Simulation summary

AM05 predicts that ZrNiF6 (space group #225) (biaxially strained by -0.75% in the (001) plane) has a largest spin moment on one atom of 1.699 μB, an energy relative to the unstrained cell of 1.407 meV/atom and a mean in-plane stress, positive in tension of -1.889 GPa.

DFT (PBEsol) gives NiCuGe3O8 (space group #8) a largest spin moment on one atom of 1.567 μB.

AM05 gives Cs2MoOBr5 (space group I4mm) (-1.5% biaxial strain in the (001) plane) a largest spin moment on one atom of 0.823 μB, an energy relative to the unstrained cell of 0.730 meV/atom and a mean in-plane stress, positive in tension of -0.234 GPa.

HSEsol gives wolframite-type MoNiO4 (space group #13) (remark: not the ground state) a largest spin moment on one atom of 1.723 μB. Experiment gives MoNiO4 (C2/m) an ordered moment of 1.62 μB (for Ni, 1.5 K, neutron powder diffraction).

DFT (r2SCAN) predicts that TaFeO4 (space group #119) has a largest spin moment on one atom of 3.952 μB. In experiments on TaFeO4 (P42/mnm), the ordered moment is 2.96 μB (for Fe, 77 K).

hybrid DFT (HSE06) gives ordered MnS0.25Se0.75 (space group #8) (constrained to the Zn4SSe3 lattice) a largest spin moment on one atom of 4.496 μB.

hybrid DFT (HSE06) predicts that Bi2CeLi3 (space group #164) (biaxially strained by -1.5% in the (10-10) plane) has a largest spin moment on one atom of 0.993 μB, an energy relative to the unstrained cell of 4.156 meV/atom and a mean in-plane stress, positive in tension of -1.458 GPa.

hybrid DFT (HSE06) predicts that MnVF6 (space group R-3) has a largest spin moment on one atom of 4.585 μB.

hybrid DFT (HSE06) predicts that WMnBaO6 (space group #149) (+1% [11-20] uniaxial strain) has a largest spin moment on one atom of 2.770 μB, an energy relative to the unstrained cell of 0.682 meV/atom and a uniaxial stress, positive in tension of 1.535 GPa.

DFT (LDA) gives chalcopyrite FeAgSe2 (space group #122) a largest spin moment on one atom of 3.239 μB.

DD-PBE0 gives MoK2OBr5 (space group #107) a largest spin moment on one atom of 0.491 μB.

SOGGA gives CaZn3V2O8 (space group R-3m) a largest spin moment on one atom of 0.935 μB and an energy of mixing from Ca2VO4 and Zn2VO4 in the Fd-3m structure of 13.58 meV/atom.

DFT (PBEsol) predicts that ilmenite NiTiO3 (space group R-3) (+4.5% uniaxial strain along [1-100], other dimensions held) (remark: not the ground state) has a largest spin moment on one atom of 1.522 μB, an energy relative to the unstrained cell of 19.76 meV/atom and a uniaxial stress, positive in tension of 13.86 GPa. Measurements on unstrained NiTiO3 (R-3) find an ordered moment of 2.3 μB (for Ni, neutron diffraction).

hybrid DFT (HSE06) predicts that Ca2LaFeO6 (space group Fm-3m) (remark: not the ground state) has a largest spin moment on one atom of 2.794 μB.

hybrid DFT (HSE06) predicts that VInCaF6 (space group #149) (-1.5% [0001] uniaxial strain) has a largest spin moment on one atom of 1.662 μB, an energy relative to the unstrained cell of 0.268 meV/atom and a uniaxial stress, positive in tension of -0.310 GPa.

DFT (r2SCAN) predicts that ErBa2PO6 (space group #225) has a largest spin moment on one atom of 2.840 μB.

r2SCAN+rVV10 gives HfFe2CaO6 (space group #146) (remark: not the ground state) a largest spin moment on one atom of 4.035 μB.

DFT (PBEsol) gives FeInCaF6 (space group #156) a largest spin moment on one atom of 3.947 μB.

hybrid DFT (HSE06) gives BaMnPF (space group P4/nmm) a largest spin moment on one atom of 4.507 μB.

hybrid DFT (HSE06) predicts that CsVS2 (space group C2/c) (-3% uniaxial strain along [010], other dimensions held) has a largest spin moment on one atom of 0.015 μB.

hybrid DFT (HSE06) predicts that GdCsS2 (space group #194) has a largest spin moment on one atom of 6.992 μB.

LDA+U gives MnSr2O2Cl2 (space group #139) a largest spin moment on one atom of 4.509 μB.

PBEsol+U predicts that MnSiO3 (space group #148) has a largest spin moment on one atom of 4.599 μB.

DFT (LDA) gives RbIrF6 (space group R-3m) a largest spin moment on one atom of 1.159 μB.